| compound | symmetry | case | expt. | method | remark | V/N [Å3/atom] |
|---|---|---|---|---|---|---|
| Al2P | C2/m | - | - | HSE06 hybrid DFT | - | 16.8 |
| AlRbS₂ | Ama2 | - | - | DFT (PBEsol) | - | 31.0 |
| GaLiSSe | I2₁2₁2₁ | (010) biaxial strain, ε = -1% | - | r²SCANh | - | 21.2 |
| GeTi | Pnma | - | - | PET-MAD-S 1.6 (machine-learned potential) | - | 16.0 |
| Ag₃AuCa₂Mg₂Zn₂ | C2 | - | - | BEEF-vdW | - | 22.7 |
| BaGa₃Si | I4mm | - | - | DFT-LDA | - | 20.9 |
| BaHfN₂O₈ | C2/m | - | - | r2SCAN meta-GGA | - | 13.0 |
| PbSe₂Sn | P6₃mc | - | - | rVV10 | doubtful: it relaxed to a cell whose proportions differ from the given one's by over 8% | 34.6 |
| V | Im3̄m | - | volume = 13.83 Å³/atom (298 K, diffraction) | HSE06 hybrid DFT | - | 13.0 |
| B2 AlFe | - | - | volume = 12.32 Å³/atom (diffraction) | MACE-MPA-0 (machine-learned potential) | - | 11.7 |
| Mg₄Pb₂SSe₅ | C2/m | - | - | r2SCAN meta-GGA | - | 22.9 |
| Mn2Ge | P63/mmc | - | - | HSE06 hybrid DFT | doubtful | 16.6 |
| GePdZr₂ | P4/mmm | - | - | N12 | - | 17.9 |
| T′-La2CuO4 | I4/mmm | +3% biaxial strain in the (110) plane | unstrained La2CuO4 (Cmce): volume = 13.58 Å³/atom (diffraction) | DFT-LDA | - | 14.5 |
| ZrVRu2 | Fm-3m | - | - | MACE-MPA-0 (machine-learned potential) | - | 15.7 |
| B₂CNiRhY | I4̄m2 | - | - | DFT-LDA | - | 11.1 |